With vdW-DF3-opt2, we obtain for As₂ClGa₃S (space group Pmn2₁) a formation energy from the elements of -0.59 eV atom⁻¹.
With DFT-r2SCAN, we obtain for F₄FeITl₂ (space group P2₁/c) a maximum on-site magnetic moment of 3.94 μ_B, a magnetization of 0.00 T and an energy of the lowest non-ferromagnetic order relative to the ferromagnetic state of -119 meV per magnetic atom.
With DFT-r2SCAN, we obtain for ordered Ga₀.₅Al₀.₅N (space group Pmc2₁) an electron effective mass of 0.26 mₑ.
Calculations on Li2PdGe2 (space group I41/amd) with DFT-PBEsol yield an electron-phonon resistivity at 300 K of 15.9 μΩ·cm.
Experimentally, TaIrSn (F-43m) has an optical gap of 2.4 eV (diffuse reflectance). With r2SCAN+rVV10, we obtain for TaIrSn (space group F-43m) a calculated Eg of 1.17 eV.
Calculations on Ge₄S₇SeSr₄ (space group P2₁) with r2SCAN+rVV10 yield an atomic volume of 23.9 Å³ per atom.
With r2SCAN+rVV10, we obtain for BFO₂Sn (space group C2) a formation energy from the elements of -2.24 eV atom⁻¹.
With r2SCAN+rVV10, we obtain for Br₂HgLi₂S (space group Cmc2₁) a calculated Eg of 3.76 eV.
With r2SCAN with independent particles and vdW-DF-cx's gap, we obtain for HgSSrTe (space group Cmc2₁) an ion-clamped dielectric constant within the independent-particle approximation (IPA) of 9.93 and a variation of the optical absorption onset with polarisation of 0.87 eV.
Calculations on LiCd2BrCl4 (space group P-3m1) with r2SCAN+D4 yield a D_calc of 3.82 g cm⁻³ and an energy relative to the most stable decomposition products of 18 meV atom⁻¹.
In the lab, O6Sb2Zn (ordoñezite, P42/mnm) shows a density of 6.73 g/cm³ (calculated from X-ray cell). Calculations on O₆Sb₂Zn (space group P3̄1m) with DFT-r2SCAN yield a D_calc of 6.43 g cm⁻³, an energy relative to the most stable decomposition products of 79 meV atom⁻¹ and a cohesive energy (E_coh) of 4.15 eV atom⁻¹.
Calculations on AlB₂Li₅ (space group P3m1) with DFT-PBE yield a net spin moment of 0.00 μ_B/atom.
Calculations on CrCuF₄ (space group Cmmm) with r2SCAN+U yield an atomic volume of 12.0 Å³ per atom.
With a calculation of effective masses (r2SCAN on HSE06+D3's structure, without spin-orbit coupling), we obtain for Cd₅Cl₁₀S₄Zr₂ (space group P3̄m1) (remark: or more) a m*e along the heaviest axis of 50 mₑ and a mh* along the heaviest direction of 50 mₑ.
With r2SCAN+rVV10, from the optical spectrum, we obtain for KMo₃Se₃ (space group P6₃/m) (wavelength: 633, thickness: 10) a free-carrier plasma frequency ωp of 1.76 eV.
Calculations on AsCsHgRu (space group P4/nmm) with a learned potential, harmonic, on a structure that the potential relaxed and DFT didn't yield a frequency of the softest zone-centre optic mode with a machine-learning interatomic potential (negative when imaginary) of -21 cm⁻¹, a highest Γ-point phonon frequency without LO-TO splitting (machine-learning potential) of 269 cm⁻¹, a lowest phonon frequency at cell-doubling wavevectors from a machine-learning potential (negative if imaginary) of -21 cm⁻¹, a largest imaginary phonon frequency from a machine-learning potential (given as negative, 0 if none) of -21 cm⁻¹ and a highest phonon wavenumber calculated with a machine-learning force field of 278 cm⁻¹.
Calculations on ClIO₂Sb₂ (space group C2/m) with DFT-r2SCAN yield a net spin moment of 0.00 μ_B/atom.
Calculations on CoFe₄MnSi₂ (space group R3m) with DFT-r2SCAN yield a formation energy from the elements of -0.24 eV atom⁻¹.
Calculations on PdAg15H2 (space group I4/mmm) with DFT-r2SCAN yield a net spin moment of 0.00 μ_B/atom.
Calculations on BaCa2GeF2 (space group P-3m1) with DFT-r2SCAN (remark: without LO-TO splitting) yield a highest Γ-point phonon frequency of 370 cm⁻¹.
Calculations on F₇Li₃OV₂ (space group Cm) with r2SCAN+U yield a D_calc of 3.15 g cm⁻³ and an energy relative to the most stable decomposition products of 63 meV atom⁻¹.
In experiments on BaGeHgSe4 (Ama2), the band gap is 2.49 eV (powder). Calculations on BaGeHgSe₄ (space group Ama2) with r2SCAN+rVV10 yield a calculated Eg of 1.55 eV.
Calculations on GeSe (space group Cmcm) (gap: own, wavelength: 589, thickness: 500) with r2SCAN+rVV10 (with PBE's spin-orbit coupling added) yield a calculated lowest direct gap minus fundamental gap (SOC included) of 0.37 eV.
With r2SCAN, averaged at 300 K, we obtain for BaOSiSr₂ (space group Imma) an average effective mass of holes of 0.36 mₑ.